DFT results

Compound; Space group; System; Method; Remark; Ionization energy [eV]; experimental value
LaMnSiO5; C2/c; (100) surface; r2SCAN meta-GGA; -; 5.7; -
(10-14) MoBO3 surface; #167; -; r2SCAN+U; -; 5.6; -
Bi2Mg8Te5 (bismuth magnesium telluride); #5; (30-1) surface plane; r2SCAN+rVV10; -; 5.1; -
(001) TlSbSeS surface; #11; -; r2SCAN+rVV10; -; 4.2; -
Cs3BaInSn3; C2/c; (001) surface; r2SCAN meta-GGA; -; 1.4; -
GaSe (gallium selenide); #61; (010) surface plane; r2SCAN+rVV10; -; 5.7; GaSe (P-6m2): ionisation energy 5.4 eV (ultraviolet photoemission in ultrahigh vacuum)
Ba3Ir2O9 (barium iridium oxide); #167; (01-12) surface plane; r2SCAN meta-GGA; -; 5.2; -
SrAuAs; P63/mmc; (11-24) surface; r2SCAN meta-GGA; -; 3.6; -
AgGaS2 (silver gallium sulfide); #166; (11-26) surface plane; DFT (PBEsol); -; 5.5; -
CaCoN (calcium cobalt nitride); #131; (101) surface plane; r2SCAN meta-GGA; -; 2.9; -
(111) α-Sb2O3 surface; -; -; r2SCAN meta-GGA; -; 6.3; -
Rb-Cd-In-Bi compound RbCdInBi2; #11; (11-1) surface plane; r2SCAN+rVV10; -; 3.8; -
NaSrI3 (sodium strontium iodide); #148; (0001) surface plane; r2SCAN meta-GGA; -; 7.3; -
(100) BaAgCuSiSe4 surface; #82; -; r2SCAN+rVV10; -; 4.8; -
YMgZrN3 (yttrium magnesium zirconium nitride); #63; (023) surface plane; r2SCAN meta-GGA; -; 2.8; -
Na7VO6; Pna21; (100) surface; r2SCAN meta-GGA; -; 3.0; -
(001) LaMnAsTe surface; #119; -; r2SCAN+rVV10; -; 5.4; -
(11-20) Mg4TeSe3 surface; #160; -; r2SCAN+rVV10; -; 5.9; -
(101) TlAg2AsS4 surface; #121; -; r2SCAN meta-GGA; -; 4.8; -
Tl2W2O7 (thallium tungsten oxide); #2; (101) surface plane; r2SCAN meta-GGA; -; 6.1; -
Cs3As7; F-43m; (100) surface; r2SCAN meta-GGA; -; 3.6; -
Cs-Rb-Ag-Bi compound Cs2RbAg3Bi2; #166; (0001) surface plane; r2SCAN meta-GGA; -; 2.7; -
K2Sn2Se3 (potassium tin selenide); #59; (010) surface plane; r2SCAN+rVV10; -; 4.3; -
LiNd2RuO6 (lithium neodymium ruthenium oxide); #14; (011) surface plane; r2SCAN meta-GGA; 4f levels left out; 4.4; -
PdSnF6 (palladium tin fluoride); #148; (01-12) surface plane; r2SCAN meta-GGA; -; 8.6; -
KBaAuTe (potassium barium gold telluride); #129; (101) surface plane; r2SCAN meta-GGA; -; 4.0; -
SnPO3Cl3; P-1; (001) surface; r2SCAN meta-GGA; -; 8.2; -
(11-20) Hg3Cd4Te6I2 surface; #156; -; r2SCAN meta-GGA; -; 5.5; -
CdAs (cadmium arsenide); #61; (100) surface plane; r2SCAN meta-GGA; -; 5.0; -
(01-12) delafossite CuNbN2 surface; -; -; r2SCAN meta-GGA; -; 5.0; -
(100) sulvanite-type Cu3TaSe4 surface; -; -; r2SCAN+rVV10; -; 4.7; -
MoF3 (molybdenum fluoride); #63; (110) surface plane; r2SCAN+U; -; 7.8; -